First-principles data

MnNi2Cu (space group P4/mmm) by r2SCAN meta-GGA → Mn atomic magnetic moment μ(Mn) 3.64 μB, Ni atomic magnetic moment μ(Ni) 0.56 μB, Cu atomic magnetic moment μ(Cu) 0.08 μB
Fr2CrBr4 (space group I4/mmm) by r²SCAN+U+rVV10 → Cr atomic magnetic moment μ(Cr) 3.65 μB
NaCu3Ru4O12 (space group Im-3) by r2SCAN meta-GGA → Cu atomic magnetic moment μ(Cu) -0.38 μB, Ru atomic magnetic moment μ(Ru) 1.05 μB, O atomic magnetic moment μ(O) 0.12 μB
PtFe3 (space group R-3m) by r2SCAN meta-GGA → Fe atomic magnetic moment μ(Fe) 3.03 μB, Pt atomic magnetic moment μ(Pt) 0.48 μB [experiment: PtFe3 (Pm-3m): ordered moment = 2.7 μB (for Fe); PtFe3 (ordered fcc, Pm-3m): ordered moment = 0.5 μB (for Pt)]
Sn2TiRbCl8 (space group P-1) by r²SCAN+U+rVV10 → Ti atomic magnetic moment μ(Ti) 0.81 μB
V3SBr7 (space group Cm) by r²SCAN+U+rVV10 → S atomic magnetic moment μ(S) -0.10 μB
PaTh4O10 (space group I4/m) by r2SCAN meta-GGA → Pa atomic magnetic moment μ(Pa) 0.76 μB
NaAgSbBr6 (space group P312) by r²SCAN+rVV10 → Sb atomic magnetic moment μ(Sb) 0.11 μB, Br atomic magnetic moment μ(Br) 0.07 μB
Bi2PdFeTi2 (space group I-42d) by r2SCAN meta-GGA → Ti atomic magnetic moment μ(Ti) -0.79 μB, Fe atomic magnetic moment μ(Fe) 1.95 μB, Pd atomic magnetic moment μ(Pd) 0.04 μB
NaPtPuO6 (space group P-31c) by r2SCAN meta-GGA → Pt atomic magnetic moment μ(Pt) -0.03 μB, Pu atomic magnetic moment μ(Pu) 1.27 μB, O atomic magnetic moment μ(O) -0.08 μB
PuAmO3 (space group Pnma) by r2SCAN meta-GGA → Pu atomic magnetic moment μ(Pu) 3.93 μB, Am atomic magnetic moment μ(Am) 5.84 μB
NiAgNa2F6 (space group P21/c) by r²SCAN+U → Ag atomic magnetic moment μ(Ag) -0.53 μB, Ni atomic magnetic moment μ(Ni) 1.67 μB